Simulation summary

| formula | space group | system | theory | result | measured |
|---|---|---|---|---|---|
| barium zinc beryllium oxide BaZnBe2O4 | P-62c | - | DFT-PBEsol | shear modulus 68 GPa; Young's modulus 173 GPa | - |
| AsIrTe | P2_13 | - | DFT-r2SCAN | volume 20 Å³ per atom | - |
| ThOTe (thorium oxytelluride) | P4/nmm | - | r²SCANh | theoretical least direct gap 1.59 eV; theoretical band gap with spin-orbit coupling 1.26 eV; density 8.54 g/cm³; energy above competing phases -94 meV/atom | optical gap = 1.45 eV (at an unstated temperature, by optical absorption, on a single crystal), density = 9.72 g/cm³ (PbFCl type, X-ray density, X-ray diffraction) |
| Ge3SiO8 | P3221 | (20-21) surface | DFT-r2SCAN | surface energy 1.3 J/m² | - |